DFT results

[GGA-PBEsol] tetragonal NaInSiO4 (I-4): lowest zone-centre optic mode frequency (negative when imaginary) = 131.3 cm-1, ε∞ (isotropic average) = 2.851, long-wavelength index of refraction (isotropic average) = 1.688, birefringence (ne − no) = 0.074
[r2SCAN meta-GGA] hexagonal Ba2NiAgAs2 (barium nickel silver arsenide) (P-6m2): mean atomic volume = 26 Å³/atom
[GGA-PBEsol] orthorhombic PbCd2Se3 (lead cadmium selenide) (Imm2): ΔHf = -0.5 eV/atom
[GGA-PBEsol] tetragonal Sc2TiZn intermetallic (P4/mmm): mean atomic volume = 19 Å³/atom
[r²SCAN+D3(BJ)] rhombohedral HgBe4STe4 (R3m): ΔHf = -0.4 eV/atom
[GGA-PBEsol] tetragonal MnCoSi4 (manganese cobalt silicide) (P4/mmm), lattice fixed to that of MnOsSi4: lowest zone-centre optic mode frequency (negative when imaginary) = 104.5 cm-1
[r²SCAN+rVV10] L12 TiPd3: density of states N(E) averaged over approximately EF ± 0.4 eV = 0.793 states/eV per atom
[GGA-PBEsol] orthorhombic InAl3P2Sb2 (Amm2): isotropic shear modulus μ (Hill approximation) = 32.10 GPa, polycrystalline Young's modulus (Hill) = 82.38 GPa, highest Γ-point phonon frequency of the simulation cell = 373.6 cm-1, Poisson's ratio (Hill) = 0.283, HV (empirical estimate) = 4.848 GPa, polycrystalline longitudinal sound velocity = 5.124 km s⁻¹
[HISS] triclinic ordered Ba2.5Ca1.5Cd (P1): mean atomic volume = 49 Å³/atom
[PET-OMat-S (machine-learned potential)] cubic TiAl3Co4 intermetallic (Im-3m): polycrystalline transverse sound velocity = 3.333 km s⁻¹, Debye temperature from elastic constants = 485.4 K
[r²SCAN+D3(BJ)] trigonal Ti3SO5 (P31m) (remark: doubtful): me* = 1.84 m₀
[SevenNet-0 (machine-learned potential)] trigonal Ba3ZrTi2O9 (barium zirconium titanium oxide) (P-3m1): mean atomic volume = 14 Å³/atom
[r2SCAN meta-GGA] trigonal Nb4Ti3Mo2 intermetallic (P-3m1), lattice fixed to that of Nb4W3Mo2 (remark: doubtful): ρ(300 K) = 60 uOhm cm
[HSE06 hybrid DFT] cubic ScPd4Au intermetallic (F-43m): density of states N(E) averaged over approximately EF ± 0.2 eV = 0.431 states/eV per atom
[HSEsol] NbNi2 (I4/mmm): density of states N(E) averaged over approximately EF ± 0.2 eV = 0.331 states/eV per atom, average vF = 5.717 10⁵ m/s
[SCAN] orthorhombic TiNbRu3Al intermetallic (Amm2) (remark: doubtful: it includes the strain energy of another functional's geometry): ΔHf = -0.8 eV/atom
[OFR2] cubic TiMo3 intermetallic (Fm-3m): ΔHf = -0.1 eV/atom
[r2SCAN meta-GGA] orthorhombic Co4Ni intermetallic (Immm), +2.4% (100) biaxial strain (remark: without LO-TO splitting): highest phonon wavenumber at q = 0 (without LO–TO splitting) = 238 cm-1
[r2SCAN meta-GGA] DyTi2Co2 (Fmmm) (remark: doubtful: the cell isn't fully relaxed): magnetic moment = 1.0 Bohr magnetons per atom
[MACE-MPA-0 (machine-learned potential)] monoclinic InGaAl2P4 (indium gallium aluminum phosphide) (Cm): ΔHf = -0.5 eV/atom
[r2SCAN meta-GGA] Mg4STe3 (P3m1) (remark: without LO-TO splitting): highest phonon wavenumber at q = 0 (without LO–TO splitting) = 368 cm-1
[PET-OMAD-S (machine-learned potential)] orthorhombic PtSb2 (platinum diantimonide) (Pnnm): mean atomic volume = 23 Å³/atom; vs measured: PtSb2 (Pa-3): volume 22.28 Å³/atom (diffraction)
[WC] hexagonal Ca2Zn2SiAl (P-6m2): density of states N(E) averaged over approximately EF ± 0.2 eV = 0.466 states/eV per atom
[r2SCAN meta-GGA] orthorhombic HfZr2TiN2 (hafnium zirconium titanium nitride) (Amm2): mean atomic volume = 15 Å³/atom